DFT results

When TaNbC₂ (space group P4/mmm) is calculated with PBEsol, the a-axis lattice constant is 3.144 angstrom, the c-axis length is 4.445 angstrom, the theoretical density is 11.26 g/cc and the average nearest-neighbor distance ⟨d_NN⟩ is 2.222 angstrom. We ran r2SCAN on WMoN₂ (space group Cc) (biaxially strained by +1.5% in the (010) plane) and found that its a-axis lattice constant is 5.826 angstrom, its b-axis lattice constant is 9.912 angstrom, its c-axis length is 5.744 angstrom, its theoretical density is 12.33 g/cc, its average nearest-neighbor distance ⟨d_NN⟩ is 2.163 angstrom and its smallest first-neighbour distance of molybdenum is 2.141 angstrom. We ran PBE on CuAl2-type Zr₂Ni (biaxially strained by +2% in the (001) plane) and found that its a-axis lattice constant is 6.630 angstrom, its c-axis length is 5.123 angstrom, its theoretical density is 7.113 g/cc, its average nearest-neighbor distance ⟨d_NN⟩ is 2.717 angstrom, its smallest first-neighbour distance of zirconium is 2.795 angstrom and its longest Zr–neighbour distance in the first coordination sphere is 3.514 angstrom. In experiments on unstrained Zr2Ni (I4/mcm), the density is 7.234 g/cm³ (single crystal, 293 K). In experiments on unstrained Zr2Ni (I4/mcm), a = 6.477, c = 5.241 Å (diffraction). When GaScAl₂O₆ (space group R3) (biaxially strained by -2.25% in the (0001) plane) is calculated with PBEsol, the a-axis lattice constant is 4.873 angstrom, the c-axis length is 13.58 angstrom, the theoretical density is 4.720 g/cc, the average nearest-neighbor distance ⟨d_NN⟩ is 1.891 angstrom, the smallest first-neighbour distance of aluminum is 1.862 angstrom and the longest Al–neighbour distance in the first coordination sphere is 1.996 angstrom.